Calculated properties

Compound  Symmetry  System  Theory  Calculated band gap [eV]  experimental value
L10 MnGa(110) slab  No. 123  9.4 Å slab  PBEsol  0.0  -
AlN(110) slab  No. 216  4.6 Å slab  r²SCAN  2.1  bulk AlN (zincblende, F-43m): band gap = 5.4 eV (298 K)
CuAlTe2(110) slab  No. 122  4.2 Å slab  HSE06  2.5  bulk CuAlTe2 (chalcopyrite, I-42d): band gap = 2.06 eV (300 K)
GaAlO3  No. 161  -  HSE06@PBE  5.7  GaAlO3 (alloy, R-3c): band gap = 6.45 eV (film, XPS energy-loss onset)